Calculations on monoclinic NiYO3 perovskite with r2SCAN+U yield a volume of 10.6 Å^3/atom.

With r2SCAN+rVV10, we obtain for WInBiO6 [Pca21] a volume of 12.8 Å^3/atom.

In the lab, GaCuCOCl4 (P-1) shows a volume of 24.42 Å³/atom (288 K, diffraction). With r2SCAN+rVV10, we obtain for GaCuCOCl4 [P-1] a volume of 22.7 Å^3/atom.

With r2SCAN+rVV10, we obtain for Cs2GaAlTe4 [I-42m] a volume of 36.5 Å^3/atom.

As measured, NbN (Fm-3m) has a volume of 10.52 Å³/atom (diffraction). Calculations on NbN [P-62m] with DFT (r2SCAN) yield a volume of 11.5 Å^3/atom.

Calculations on HfNa2TeO6 [P-31c] with DFT (r2SCAN) yield a volume of 13.4 Å^3/atom.

With DFT (r2SCAN), we obtain for NbTaIn2O6 [Imm2] a volume of 14.9 Å^3/atom.

With HSEsol, we obtain for SnCd5Mg12Se6S12 [Cm] a volume of 24.4 Å^3/atom.